1. orthorhombic LuMn2Ge2 (Fmmm): HSE06 (remark: doubtful) cell volume per atom 18.6 A^3/atom
2. monoclinic Sr2BrClI2 (Cm): rVV10 cell volume per atom 39.9 A^3/atom
3. orthorhombic Ga2Al2As3Sb (Cmm2), ε_[010] = +2%, uniaxial: GFN1-xTB (tight binding) cell volume per atom 24.1 A^3/atom
4. Mg2InHf3Ir6 (Immm): PET-OMat-S (machine-learned potential) bulk modulus B 186 GPa
5. GeClBr (C2/m), at 2 GPa: r2SCAN+rVV10 length of lattice vector a 11.59 angstrom, lattice constant b 3.837 angstrom, cell length c 7.104 angstrom, volumetric mass density 4.018 g/cm³, average distance from each atom to its closest neighbor 2.491 angstrom, min. Br–1NN distance 2.681 angstrom
6. trigonal MgZn5O6 (P-3m1), ε_[0001] = +1%, uniaxial: GGA-PBEsol theoretical minimum direct band gap 1.238 eV
7. B2 IrAl (Pm-3m), ε_[001] = -1.5%, uniaxial: r²SCAN (remark: without LO-TO splitting) top zone-centre optical mode 299 cm⁻¹
8. tetragonal MgZr2Au3 (P4/mmm): LDA D(E) averaged from about 0.2 eV below to about 0.2 eV above EF 0.684 states/eV per atom
9. orthorhombic CrSi2 (chromium disilicide) (Fddd), (001)-plane biaxial strain: +1%: GAM (remark: without LO-TO splitting) top zone-centre optical mode 570 cm⁻¹; vs experiment: CrSi2 (P6222): highest zone-centre phonon = 456 cm⁻¹ (the highest Raman-active mode, at 295 K, by Raman spectroscopy, on a single crystal)
10. monoclinic MnZnP2O7 (C2): GGA-PBEsol (remark: doubtful) mh* (harmonic average over directions) 1.734 m_e
11. tetragonal SrLaGa4 (I-4m2): GGA-PBEsol formation enthalpy -0.58 eV/atom
12. BeCd2O3 (Imm2): GGA-PBEsol formation enthalpy -1.49 eV/atom
13. SnGe3C4 (Amm2): SevenNet-l3i5 (machine-learned potential) mixing energy relative to GeC and SnC in the P42/mnm structure 42.02 meV per atom
14. tetragonal SrZrAu2 (P4/mmm): GGA-PBEsol cell volume per atom 22.8 A^3/atom
15. tetragonal NiCoS2 (P-4m2), ε_[100] = +0.5%, uniaxial: PBEsol+DMFT theoretical band gap Eg 0.00 eV
16. monoclinic Li2Ga2S3Se (C2): r2SCAN+D3(BJ)-ATM formation enthalpy -1.21 eV/atom